Computed values

Crystal  Space group  Case  Theory  Remark  Theoretical E_g [eV]  experimental value
Pt2AgAuGa4  Pm  -1% biaxial strain in the (010) plane  r2SCAN  -  0.00  -
Ag3Be2F7  I4/mmm  at 16 GPa  PBEsol  -  0.39  -
O4SnSr2  P42/ncm, tetragonal  (001) in-plane biaxial strain of +3.6%, no out-of-plane cell relaxation  LC-ωPBE  -  9.40  unstrained O4SnSr2 (Cmce): optical gap 4.6 eV (roughly, at an unstated temperature, by optical absorption)
GaMnPd2  Fm-3m, cubic  20 GPa  PBEsol  -  0.00  -
Ca6W2N6O  R-3  at 9 GPa  HSE06  -  1.97  -
AlCu2O4V  P-3m1, trigonal  -  r2SCAN  -  0.00  -
Sc3Zn4Si4  Immm  -3.6% uniaxial strain along [010]  PBEsol  -  0.00  -
CGe  P3m1, trigonal  6 GPa  HSE06  -  2.75  -
AlIrLiV  F-43m, cubic  in the unit cell of LiTaIrAl  SCAN+rVV10  doubtful: the gap is so narrow that the bands may be crossed or inverted  0.14  -
Ag3CuS8Si2Zn2  P1, triclinic  under uniaxial strain of +2% in the [010] direction  GLLB-SC  -  2.70  -
VPt2SSe5  P3m1  -  vdW-DF-cx  -  0.00  -
Co3Pt4Cu5  P3m1  -1.5% uniaxial strain along [11-20]  PBEsol+DMFT  -  0.00  -
Sr4Bi2Se  I4/mmm  -  HSE06  -  0.59  -
GaTi6Zn  Pm-3, cubic  +3% (001) biaxial strain  PBEsol  -  0.00  -
CdGePSb  Pc, monoclinic  ordering with P1 symmetry, 50% of pairs unlike  PBE0  doubtful  0.45  -
GeI4Na2  I4/mmm, tetragonal  -  HSE06  -  1.08  -
AgAl5CuPt  P4mm, tetragonal  uniaxially strained by +1.5% along [001], zero transverse strain  HSE06  -  0.00  -
BaEuCu2Se2F2  P4mm  -  HSE06  doubtful  2.03  -
Mg2AgAlSe4  I-42m  -  PBE0  -  3.52  -
Mg3Y4Ga  P4/mmm  +3% biaxial strain in the (001) plane  r2SCAN  -  0.00  -
Cs2F2I4Re  I4/mmm, tetragonal  -  HSE06  -  2.10  -
Ba2HgO4Sr  P2/m, monoclinic  -  HSE06  -  2.50  -
Pb3S4Zn  P-43m, cubic  in the unit cell of Pb3ZnSe4  HSEsol  -  0.85  -
ordered Sb1.5P1.5AsAl  R3m, rhombohedral  -  PBEsol  -  0.00  -